Calculated properties

We ran DFT-HSE06 on Ba3Ag2P4 (space group C2/m, #12) and found that its enthalpy of formation is -0.78 eV atom⁻¹. When Hf3PAs (space group Cmcm, #63) is calculated with DFT-r2SCAN, the bulk modulus B0 is 139 GPa. We ran GW (G0W0@r²SCAN) on HgF (space group I4/mmm, #139) (pressurized to 1 GPa) and found that its calculated Eg^dir is 4.146 eV. When chalcopyrite MgSiAs2 (applied [100]–[001] shear of +1.5%) is calculated with MACE-MPA-0 (machine-learned potential), the strain energy per atom is 0.637 meV atom⁻¹ and the shear stress component is 0.566 GPa. When IrIn2 (space group Fddd) (-1.5% biaxial strain in the (001) plane) is calculated with DFT-HSE06, the calculated band gap is 0.00 eV. We ran rVV10 on p-chloranil (C6Cl4O2) (+1.5% biaxial strain parallel to (001), zero out-of-plane strain) and found that its calculated Eg^dir is 1.365 eV. Experiment gives GeO2 (P3121) a volume of 13.54 Å³/atom (298 K, diffraction). We ran AM05 on alpha-quartz GeO2 (space group P3121) and found that its cell volume per atom is 13.6 A^3/atom. When TaNb2Al12 (space group Cm, #8) is calculated with DFT-r2SCAN, the density of electronic states g(E) within roughly 0.4 eV on either side of the Fermi level is 0.386 states/eV per atom. When Ir5Sn2 (space group P4/mmm) is calculated with MACE-MPA-0 (machine-learned potential), the enthalpy of formation is 0.18 eV atom⁻¹. When Ti2NbMo5 (space group P4/mmm) is calculated with SOGGA11, the density of electronic states g(E) within roughly 0.4 eV on either side of the Fermi level is 0.971 states/eV per atom. We ran r²SCAN+D3(BJ) on Ba2IrO4 (space group I4/mmm, #139) (remark: doubtful: the cells may be in different spin or electronic states, so their differences needn't come from the stated change) and found that its density of electronic states g(E) within roughly 0.2 eV on either side of the Fermi level is 0.496 states/eV per atom. We ran OFR2 on FeCo2Ga4 (space group I4/mmm) and found that its magnetic moment is 0.00 μB/atom. When Ag12Bi3Sn (space group P4/mmm, #123) is calculated with PET-OMat-S (machine-learned potential) (remark: without LO-TO splitting), the ω_max(Γ) is 130 cm-1. We ran DFT-PBEsol on K2TiN2 (space group P-3m1, #164) and found that its cell volume per atom is 17.9 A^3/atom. When Mg3Pd2Zn (space group Cmmm, #65) (using the Mg3Au2Zn cell parameters) is calculated with DFT-r2SCAN, the density of electronic states g(E) within roughly 0.2 eV on either side of the Fermi level is 0.305 states/eV per atom. When MnNi2InN (space group P4/mmm, #123) is calculated with MACE-MPA-0 (machine-learned potential), the C44 is 63.36 GPa, the Poisson's ratio (Hill) is 0.313, the vL (polycrystal) is 5.331 km s⁻¹, the S-wave velocity of the polycrystalline material is 2.783 km s⁻¹ and the Debye temperature from elastic constants is 402.6 K. When In3Ga3P2As4 (space group P3m1, #156) (+2.4% isotropic strain within the (11-20) plane) is calculated with DFT-r2SCAN, the strain energy per atom is 11.81 meV atom⁻¹ and the average of the two in-plane principal stresses (tension taken as positive) is 3.198 GPa. When Cd5S2Se3 (space group I4/mmm, #139) (uniaxial [001] strain of -2.4%) is calculated with DFT-r2SCAN, the cell parameter a is 3.995 Å, the unit-cell edge length c is 27.29 Å, the crystallographic density Dx is 6.581 g cm⁻³, the average distance from each atom to its closest neighbor is 2.689 Å, the smallest first-neighbour distance of cadmium is 2.609 Å and the longest Cd–X distance (X = first-shell neighbor) is 2.826 Å. When MgCd3Zn2Se6 (space group P3m1, #156) is calculated with DFT-PBEsol, the enthalpy of formation is -0.68 eV atom⁻¹. We ran DFT (LDA) on Cs2HfBr5I (space group I4mm) (remark: doubtful: it includes the strain energy of another functional's geometry) and found that its enthalpy of formation is -1.92 eV atom⁻¹. When unstrained LiNbO3 (R3c) is measured, the band gap is 4.0 eV (approximate). We ran RS-DDH on ilmenite-type LiNbO3 (uniaxial [1-100] strain of +2.25%) and found that its calculated band gap is 6.08 eV. When SrCuNiP2 (space group C2) is calculated with optB88-vdW (remark: doubtful: it includes the strain energy of another functional's geometry), the energy difference ΔE with respect to the I-4m2 ordered configuration is -10.24 meV atom⁻¹. We ran DFT-r2SCAN on Ba4Si3O10 (space group I4/mmm, #139) (remark: doubtful) and found that its hole effective mass mh* harmonically averaged over directions is 1.440 m0. When AlSb (cubic, F-43m) is measured, the formation enthalpy is -0.26 eV/atom (298 K). When wurtzite AlSb is calculated with WC, the enthalpy of formation is -0.14 eV atom⁻¹. Experimentally, Bi2O2Se (I4/mmm) has a volume of 18.49 Å³/atom (diffraction). We ran PET-MAD-S 1.6 (machine-learned potential) on Bi2O2Se (space group I4/mmm, #139) and found that its cell volume per atom is 18.6 A^3/atom. We ran N12 on Mg2PdAu3Zn10 (space group Cm) and found that its density of electronic states g(E) within roughly 0.4 eV on either side of the Fermi level is 0.286 states/eV per atom. We ran vdW-DF-C09 on La2Ir4GaSi3 (space group P-4m2, #115) and found that its calculated band gap is 0.00 eV. When ScSiGeTaO8 (space group I-4m2, #119) (+1.6% isotropic strain within the (001) plane) is calculated with DFT-r2SCAN, the cell parameter a is 6.661 Å, the unit-cell edge length c is 5.994 Å, the crystallographic density Dx is 5.678 g cm⁻³, the average distance from each atom to its closest neighbor is 1.758 Å, the smallest first-neighbour distance of germanium is 1.741 Å and the longest Ge–X distance (X = first-shell neighbor) is 1.741 Å. We ran DFT-HSE06 on CuAg2NbS3Te (space group Cm, #8) (Cm chemical order, 50% hetero-pairs) and found that its ΔE relative to the Cm ordered structure (67% unlike pairs) is 11.47 meV atom⁻¹. We ran sX-LDA on C2H6Cd (space group P21/c, #14) and found that its calculated Eg^dir is 4.321 eV. We ran DFT-PBEsol on Zr6FeHg5 (space group Immm) and found that its crystallographic density Dx is 11.12 g cm⁻³, its average distance from each atom to its closest neighbor is 2.804 Å, its cell parameter a is 4.830 Å, its b is 7.011 Å, its unit-cell edge length c is 14.16 Å and its mean bond length between the Hg site and its 14 nearest neighbours is 3.186 Å. When Sc3CoAg2 (space group Cmmm, #65) (-1.2% isotropic strain within the (001) plane) is calculated with DFT-PBEsol, the density of electronic states g(E) within roughly 0.4 eV on either side of the Fermi level is 0.782 states/eV per atom, the strain energy per atom is 2.118 meV atom⁻¹ and the average of the two in-plane principal stresses (tension taken as positive) is -1.235 GPa.